IrYH6 (R-3m, #166) by r2SCAN meta-GGA → 11 component of the elastic stiffness tensor in Voigt notation 172 GPa, 12 component of the elastic stiffness tensor in Voigt notation 45.3 GPa, 13 component of the elastic stiffness tensor in Voigt notation 46.2 GPa, 33 component of the elastic stiffness tensor in Voigt notation 151 GPa, 44 component of the elastic stiffness tensor in Voigt notation 35.2 GPa, 14 component of the elastic stiffness tensor in Voigt notation 2.6 GPa
Zn2O10Se2 (P21/c, #14) by r2SCAN meta-GGA → 11 component of the elastic stiffness tensor in Voigt notation 46.6 GPa, 12 component of the elastic stiffness tensor in Voigt notation 19.4 GPa, 13 component of the elastic stiffness tensor in Voigt notation 9.9 GPa, 22 component of the elastic stiffness tensor in Voigt notation 36.3 GPa, 23 component of the elastic stiffness tensor in Voigt notation 13.6 GPa, 33 component of the elastic stiffness tensor in Voigt notation 36.7 GPa
La2Li2Si3 (Cmcm, #63) by r2SCAN meta-GGA → 44 component of the elastic stiffness tensor in Voigt notation 37.4 GPa, 55 component of the elastic stiffness tensor in Voigt notation 65.1 GPa, 66 component of the elastic stiffness tensor in Voigt notation 51.9 GPa
CoFeLa2Ge2C (Cm, #8) by r2SCAN meta-GGA → 11 component of the elastic stiffness tensor in Voigt notation 183 GPa, 12 component of the elastic stiffness tensor in Voigt notation 32.7 GPa, 13 component of the elastic stiffness tensor in Voigt notation 34.4 GPa, 22 component of the elastic stiffness tensor in Voigt notation 181 GPa, 23 component of the elastic stiffness tensor in Voigt notation 72.6 GPa, 33 component of the elastic stiffness tensor in Voigt notation 129 GPa
PbFCl-type SrClF by r2SCAN meta-GGA → 11 component of the elastic stiffness tensor in Voigt notation 94.6 GPa, 12 component of the elastic stiffness tensor in Voigt notation 28.7 GPa, 13 component of the elastic stiffness tensor in Voigt notation 41.9 GPa, 33 component of the elastic stiffness tensor in Voigt notation 75.3 GPa, 44 component of the elastic stiffness tensor in Voigt notation 29.7 GPa, 66 component of the elastic stiffness tensor in Voigt notation 31.5 GPa; vs expt.: C11 93.8 GPa (ultrasonic and Brillouin scattering), C12 29.6 GPa (ultrasonic and Brillouin scattering), C33 76.8 GPa (ultrasonic and Brillouin scattering), C44 28.7 GPa (ultrasonic and Brillouin scattering), C66 31.5 GPa (ultrasonic and Brillouin scattering)
Co4HfSc3 (Pmmm, #47) by r2SCAN meta-GGA → 44 component of the elastic stiffness tensor in Voigt notation 78.1 GPa, 55 component of the elastic stiffness tensor in Voigt notation 68.0 GPa, 66 component of the elastic stiffness tensor in Voigt notation 68.4 GPa
InScCa2O5 (Cmc21, #36) by r2SCAN meta-GGA → 11 component of the elastic stiffness tensor in Voigt notation 206 GPa, 12 component of the elastic stiffness tensor in Voigt notation 77.3 GPa, 13 component of the elastic stiffness tensor in Voigt notation 35.4 GPa, 22 component of the elastic stiffness tensor in Voigt notation 273 GPa, 23 component of the elastic stiffness tensor in Voigt notation 95.2 GPa, 33 component of the elastic stiffness tensor in Voigt notation 68.6 GPa
YMnInSe3 (Cmcm) by r2SCAN+rVV10 → 44 component of the elastic stiffness tensor in Voigt notation 1.3 GPa, 55 component of the elastic stiffness tensor in Voigt notation 27.5 GPa, 66 component of the elastic stiffness tensor in Voigt notation 21.0 GPa
AgAsTeO6 (P-31c, #163) by r2SCAN meta-GGA → 11 component of the elastic stiffness tensor in Voigt notation 256 GPa, 12 component of the elastic stiffness tensor in Voigt notation 127 GPa, 13 component of the elastic stiffness tensor in Voigt notation 45.2 GPa, 33 component of the elastic stiffness tensor in Voigt notation 74.5 GPa, 44 component of the elastic stiffness tensor in Voigt notation 12.8 GPa, 15 component of the elastic stiffness tensor in Voigt notation 3.1 GPa
Ga3La2Ge2 (C2/m, #12) by r2SCAN meta-GGA → 46 component of the elastic stiffness tensor in Voigt notation -9.3 GPa
NdCuS2 (P21/c) by r2SCAN meta-GGA → 11 component of the elastic stiffness tensor in Voigt notation 110 GPa, 12 component of the elastic stiffness tensor in Voigt notation 57.7 GPa, 13 component of the elastic stiffness tensor in Voigt notation 55.6 GPa, 22 component of the elastic stiffness tensor in Voigt notation 164 GPa, 23 component of the elastic stiffness tensor in Voigt notation 52.2 GPa, 33 component of the elastic stiffness tensor in Voigt notation 129 GPa
Nb4AlTe4Se4 (F-43m, #216) by r2SCAN+rVV10 → 11 component of the elastic stiffness tensor in Voigt notation 90.5 GPa, 12 component of the elastic stiffness tensor in Voigt notation 45.6 GPa, 44 component of the elastic stiffness tensor in Voigt notation 23.7 GPa
Ba6AsP2N (P21/c, #14) by r2SCAN+rVV10 → 11 component of the elastic stiffness tensor in Voigt notation 47.1 GPa, 12 component of the elastic stiffness tensor in Voigt notation 30.1 GPa, 13 component of the elastic stiffness tensor in Voigt notation 25.8 GPa, 22 component of the elastic stiffness tensor in Voigt notation 66.9 GPa, 23 component of the elastic stiffness tensor in Voigt notation 24.5 GPa, 33 component of the elastic stiffness tensor in Voigt notation 42.0 GPa
RhLa3Se2 (I4/mmm, #139) by r2SCAN+rVV10 → 11 component of the elastic stiffness tensor in Voigt notation 91.8 GPa, 12 component of the elastic stiffness tensor in Voigt notation 59.7 GPa, 13 component of the elastic stiffness tensor in Voigt notation 39.9 GPa, 33 component of the elastic stiffness tensor in Voigt notation 163 GPa, 44 component of the elastic stiffness tensor in Voigt notation 26.8 GPa, 66 component of the elastic stiffness tensor in Voigt notation 53.6 GPa
CoSc3P2 (Pnma, #62) by r2SCAN meta-GGA → 11 component of the elastic stiffness tensor in Voigt notation 216 GPa, 12 component of the elastic stiffness tensor in Voigt notation 85.2 GPa, 13 component of the elastic stiffness tensor in Voigt notation 66.8 GPa, 22 component of the elastic stiffness tensor in Voigt notation 231 GPa, 23 component of the elastic stiffness tensor in Voigt notation 71.2 GPa, 33 component of the elastic stiffness tensor in Voigt notation 164 GPa
CuRhZrHf (Amm2, #38) by r2SCAN meta-GGA → 44 component of the elastic stiffness tensor in Voigt notation 2.3 GPa, 55 component of the elastic stiffness tensor in Voigt notation 74.0 GPa, 66 component of the elastic stiffness tensor in Voigt notation 77.1 GPa
Rb3MnO3 (P21/c) by r2SCAN+U → 44 component of the elastic stiffness tensor in Voigt notation 17.3 GPa, 55 component of the elastic stiffness tensor in Voigt notation 22.1 GPa, 66 component of the elastic stiffness tensor in Voigt notation 15.2 GPa, 15 component of the elastic stiffness tensor in Voigt notation 3.1 GPa, 25 component of the elastic stiffness tensor in Voigt notation -6.8 GPa, 35 component of the elastic stiffness tensor in Voigt notation 9.2 GPa
GaBaON (Pca21, #29) by r2SCAN meta-GGA → 44 component of the elastic stiffness tensor in Voigt notation 35.3 GPa, 55 component of the elastic stiffness tensor in Voigt notation 49.5 GPa, 66 component of the elastic stiffness tensor in Voigt notation 24.6 GPa
GaNiV6 (Pm-3, #200) by r2SCAN meta-GGA → 11 component of the elastic stiffness tensor in Voigt notation 355 GPa, 12 component of the elastic stiffness tensor in Voigt notation 114 GPa, 44 component of the elastic stiffness tensor in Voigt notation 77.1 GPa
Co3Mn2Ge (Cmmm, #65) by r2SCAN meta-GGA → 11 component of the elastic stiffness tensor in Voigt notation 342 GPa, 12 component of the elastic stiffness tensor in Voigt notation 71.0 GPa, 13 component of the elastic stiffness tensor in Voigt notation 135 GPa, 22 component of the elastic stiffness tensor in Voigt notation 330 GPa, 23 component of the elastic stiffness tensor in Voigt notation 121 GPa, 33 component of the elastic stiffness tensor in Voigt notation 276 GPa
CrNbP (Pnma, #62) by r2SCAN meta-GGA → 44 component of the elastic stiffness tensor in Voigt notation 157 GPa, 55 component of the elastic stiffness tensor in Voigt notation 125 GPa, 66 component of the elastic stiffness tensor in Voigt notation 161 GPa
Au4NiSc5 (P4/mmm, #123) by r2SCAN meta-GGA → 11 component of the elastic stiffness tensor in Voigt notation 158 GPa, 12 component of the elastic stiffness tensor in Voigt notation 91.8 GPa, 13 component of the elastic stiffness tensor in Voigt notation 97.3 GPa, 33 component of the elastic stiffness tensor in Voigt notation 157 GPa, 44 component of the elastic stiffness tensor in Voigt notation 48.3 GPa, 66 component of the elastic stiffness tensor in Voigt notation 49.3 GPa
SrSb (P-62m, #189) by r2SCAN+rVV10 → 11 component of the elastic stiffness tensor in Voigt notation 63.0 GPa, 12 component of the elastic stiffness tensor in Voigt notation 28.3 GPa, 13 component of the elastic stiffness tensor in Voigt notation 18.7 GPa, 33 component of the elastic stiffness tensor in Voigt notation 66.2 GPa, 44 component of the elastic stiffness tensor in Voigt notation 23.5 GPa
HfP2 (Pnma, #62) by r2SCAN meta-GGA → 11 component of the elastic stiffness tensor in Voigt notation 241 GPa, 12 component of the elastic stiffness tensor in Voigt notation 75.2 GPa, 13 component of the elastic stiffness tensor in Voigt notation 74.3 GPa, 22 component of the elastic stiffness tensor in Voigt notation 247 GPa, 23 component of the elastic stiffness tensor in Voigt notation 72.8 GPa, 33 component of the elastic stiffness tensor in Voigt notation 302 GPa